First-principles data

Q: What does DFT (PBEsol) give for In₂Al₄N₅P (space group P3m1, no. 156)?
A: The calculated electronic band gap is 0.00 eV.

Task: estimate the r²SCAN+rVV10 result for Mg₂Sc₆C (space group Fm3̄m, no. 225).
Answer: calculated electronic band gap 0.00 eV

Task: estimate the r2SCAN meta-GGA result for Mn₈FeCoGa₂ (space group P1̄, no. 2).
Answer: calculated electronic band gap 0.00 eV

Task: estimate the vdW-DF-cx result for 8H-SiC (space group P63mc).
Answer: calculated electronic band gap 1.73 eV
Experimentally, it has a band gap of 2.86 eV (8H, indirect, exciton gap).

Q: What does r2SCAN meta-GGA give for fluorite TiO2 (space group Fm-3m) (remark: doubtful)?
A: The calculated electronic band gap is 1.51 eV.
As measured, TiO2 (phase not stated) has a band gap of 3.2 eV (pure).

Task: estimate the r2SCAN meta-GGA result for ordered Ta₀.₇₅Nb₀.₂₅W₀.₅Mo₀.₅ (space group I4mm, no. 107).
Answer: calculated electronic band gap 0.00 eV

Task: estimate the vdW-DF2 result for W4C3 (space group Cmmm).
Answer: calculated electronic band gap 0.00 eV

Task: estimate the r2SCAN meta-GGA result for ordered CuIn₀.₅Ga₀.₅S₂ (space group I4̄2m, no. 121).
Answer: calculated electronic band gap 0.59 eV

Q: What does HISS+SOC give for ordered Mg₀.₂₅Hg₀.₅Zn₀.₂₅Se (space group R3m, no. 160) (+0.8% uniaxial strain along [0001])?
A: The calculated electronic band gap is 1.16 eV.

Task: estimate the HISS+SOC result for Nb₃CuAu₂Zn₆ (space group Cmmm, no. 65) (-2.4% uniaxial strain along [010]).
Answer: calculated electronic band gap 0.00 eV

Q: What does DFT (PBEsol) give for Zr₂FeRh (space group P4/mmm, no. 123)?
A: The calculated electronic band gap is 0.00 eV.

Task: estimate the HSE06 hybrid DFT result for B₂PSb (space group R3m, no. 160) (+1.5% uniaxial strain along [0001]).
Answer: calculated electronic band gap 0.83 eV

Task: estimate the MS2 result for Ga₂AlBP₄ (space group P4̄2m, no. 111).
Answer: calculated electronic band gap 1.43 eV

Q: What does B3PW91 give for Rb₃BAs₂ (space group C2/c, no. 15) (+1.8% shear strain between [001] and [010])?
A: The calculated electronic band gap is 2.50 eV.

Q: What does HSE06 hybrid DFT give for B2 MnZn (space group Pm3̄m, no. 221)?
A: The calculated electronic band gap is 0.00 eV.

Q: What does HSE06 hybrid DFT give for ordered BaZr₀.₅Ti₀.₅O₃ (space group Fm3̄m, no. 225) (-1.5% uniaxial strain along [111])?
A: The calculated electronic band gap is 3.81 eV.
Experiment gives unstrained BaZr0.5Ti0.5O3 (alloy, Pm-3m) a band gap of 3.3 eV (diffuse reflectance).

Q: What does vdW-DF-cx give for Li₂AlIrO₄ (space group P2/m, no. 10) (+2% biaxial strain in the (100) plane, other dimensions held)?
A: The calculated electronic band gap is 1.49 eV.

Task: estimate the LDA (VWN) result for Pb₂SnSTe₂ (space group P3m1, no. 156) (at 6 GPa) (remark: doubtful: the gap is so narrow that the bands may be crossed or inverted).
Answer: calculated electronic band gap 0.12 eV

Task: estimate the DD-r²SCANH result for TlInCl3 (space group R3) (+1.5% biaxial strain in the (0001) plane, other dimensions held).
Answer: calculated electronic band gap 3.90 eV

Q: What does WC give for RhP (space group Pnma, no. 62)?
A: The calculated electronic band gap is 0.00 eV.
In the lab, RhP (phase not stated) shows a band gap of 0 eV (a metal, no gap).

Q: What does TM give for MgGe₅ (space group P6̄2m, no. 189)?
A: The calculated electronic band gap is 0.00 eV.

Task: estimate the DD-RSH-CAM result for ordered Mg₀.₂₅Hg₀.₁₂₅Zn₀.₆₂₅Se (space group P3m1, no. 156).
Answer: calculated electronic band gap 2.04 eV

Task: estimate the r2SCAN meta-GGA result for ordered Ca₂AsBr₀.₅I₀.₅ (space group R3̄m, no. 166).
Answer: calculated electronic band gap 1.85 eV

Task: estimate the HSE06 hybrid DFT result for ordered In₀.₂₅Al₀.₇₅As (space group P4̄3m, no. 215) (-1.6% uniaxial strain along [001]).
Answer: calculated electronic band gap 2.07 eV